Computed values

FeBiSr2O6 (Fm-3m, cubic); r2SCAN+U; magnetic moment 0.00 μB/atom
RhCaGe (Pnma, orthorhombic); r2SCAN meta-GGA; magnetic moment 0.00 μB/atom
AuCs2As (Cmcm, orthorhombic); r2SCAN+rVV10; formation energy -0.62 eV/atom
PtZr4Si4 (C2/m, monoclinic); r2SCAN meta-GGA; formation energy -1.05 eV/atom
niobium trisulfide-I; HSEsol; volume 19.2 Å³/atom
ferrous fluoride (Cm, monoclinic); GGA-PBE; magnetic moment 0.00 μB/atom [experimental value: FeF2 (amorphous): saturation moment per atom 1.3 μB (film, approximate; saturated at high field, below 21 K, magnetization)]
Ni8Mn15Si6 (Fm-3m, cubic); r2SCAN+rVV10; formation energy -0.31 eV/atom
Ta3ScN4 (P63/mmc, hexagonal); GGA-PBE; volume 10.9 Å³/atom
Cu2Sr2O5 (P4/mmm, tetragonal); GGA-PBEsol; density 5.80 g/cm³; states at Fermi level 0.63 per eV per atom
InCo2Ta2 (P4/mbm, tetragonal); r2SCAN meta-GGA; volume 15.3 Å³/atom
vanadium(II) fluoride (Pbcn, orthorhombic); r2SCAN+U+rVV10; density 4.04 g/cm³; energy above competing phases -138 meV/atom [experimental value: VF2 (P42/mnm): density 3.96 g/cm³ (293 K)]
Nb4C3 (Pm-3m); r2SCAN meta-GGA; magnetic moment 0.00 μB/atom
calcium fluoride (P63/mmc, hexagonal); HSE06 hybrid DFT; volume 12.5 Å³/atom [experimental value: CaF2 (Fm-3m): volume 13.50 Å³/atom (100 K, diffraction)]
WCd2MgO6 (I4/m, tetragonal); HSEsol; magnetic moment 0.00 μB/atom
Ta5Ge3C (P63/mcm, hexagonal); r2SCAN meta-GGA; formation energy -0.47 eV/atom
TlCu2(CN)3 (Cm); r2SCAN meta-GGA; density 4.32 g/cm³; cohesive energy 4.91 eV/atom
CuPS3 (C2221, orthorhombic); HSEsol; magnetic moment 0.00 μB/atom
lanthanum titanium oxynitride (P212121, orthorhombic); GGA-PBE; formation energy -2.69 eV/atom
iron monotelluride (C2/m, monoclinic); r2SCAN+rVV10; magnetic moment 0.00 μB/atom
Cs2TlAlF6 (Fm-3m); r2SCAN meta-GGA; density 5.49 g/cm³; energy above competing phases -18 meV/atom; cohesive energy 4.44 eV/atom
VCaO3 (P-1, triclinic); r2SCAN+U; density 4.28 g/cm³; energy above competing phases 11 meV/atom [experimental value: VCaO3 (perovskite type, Pnma): density 4.291 g/cm³ (X-ray cell volume)]
AlLiSiC2 (P3m1, trigonal); r2SCAN meta-GGA; bulk modulus 111 GPa
CdSO3 (Pnma); r2SCAN meta-GGA; volume 13.0 Å³/atom
PdAg2O2 (Immm, orthorhombic); HSE06 hybrid DFT; calculated band gap 1.12 eV
barium monoxide (P63/mmc, hexagonal); r2SCAN meta-GGA; shear modulus 15 GPa; Young's modulus 41 GPa [experimental value: BaO (Fm-3m): shear modulus 35.4 GPa]
In9Ni13 (C2/m, monoclinic); r2SCAN meta-GGA; density 9.35 g/cm³; energy above competing phases 56 meV/atom; cohesive energy 3.86 eV/atom; states at Fermi level 0.52 per eV per atom
SnGaSrH (P3m1, trigonal); HSE06 hybrid DFT; calculated band gap 0.89 eV
Ga6TaHf (Fm-3m, cubic), spin polarisation off; GGA-PBE; bulk modulus 103 GPa
NiZr2As2 (P63/mmc, hexagonal); GGA-PBE; calculated band gap 0.00 eV
CoLiCs2Cl6 (P-3m1, trigonal); DD-RSH-CAM with spin-orbit coupling; calculated band gap 6.04 eV
SrLaF4 (P4/mmm); r2SCAN meta-GGA; shear modulus 37 GPa; Young's modulus 96 GPa
NiWP2 (P63/mmc, hexagonal); r2SCAN+rVV10; volume 13.3 Å³/atom